Calculated properties

formula  symmetry  method  atomic volume [Å³ per atom]  experiment
AgZnGa  C2/m  r²SCAN  17.2  -
C11H9BrN4S  Pc  r2SCAN+rVV10  10.7  -
Ba2SrSb2  P4/mbm  r2SCAN+rVV10  39.8  -
Cs3Dy3HfS8  R-3m  r2SCAN+rVV10  29.3  -
La3Bi3O11  Pn-3  r²SCAN  15.0  -
MgGa2Al  P4/mmm  r²SCAN  17.4  -
Hf3NbRu4  Pmmm  r²SCAN  16.6  -
Tl4ErY3S8  R-3m  r2SCAN+rVV10  25.6  -
K3UNb2O9  P-3m1  r2SCAN+U  13.8  -
RbB3H8  Cmcm  r²SCAN  10.4  -
K2Sb2Te3Se  P1  r2SCAN+rVV10  37.3  -
Y2PdGe3  Pmm2  r²SCAN  20.7  -
Ca2Zn3Al  Cm  r²SCAN  21.1  -
GdCoH6  R-3m  r²SCAN  7.5  -
Ti5Zn4Al  P4/mmm  r²SCAN  15.5  -
FeCrV4O12  C2  r2SCAN+U  13.1  -
MgCu4Au  F-43m  r²SCAN  13.6  -
TaCuGe  Pnma  r²SCAN  14.6  -
TiMnSi2  Pbam  r²SCAN  13.2  -
K3BiNi2O6  C2/m  r2SCAN+U  13.3  -
CuPd2O4  Fd-3m  r²SCAN  11.4  -
Na2FeRhO4  P2/m  r2SCAN+U  10.7  -
Na2CaNpBr8  P2/m  r2SCAN+U  33.5  -
CsLi2Sb  Pmmn  r2SCAN+rVV10  31.3  -
CrUI6  C2/m  r2SCAN+U+rVV10  40.6  -
FeRu  P4/mmm  r²SCAN  13.0  -
AcPdSbH  P3m1  r²SCAN  21.1  -
Tl3Dy3HfS8  R-3m  r2SCAN+rVV10  26.5  -
Cs3RbZn2Sn2  Pm  r²SCAN  43.0  -
RbMn4(PO4)3  Pnnm  r2SCAN+U  13.4  volume 13.31 Å³/atom (diffraction)
Zr2RhAs  P21/m  r²SCAN  18.9  -
Ta4Pd3Se16  C2/m  r2SCAN+rVV10  22.2  -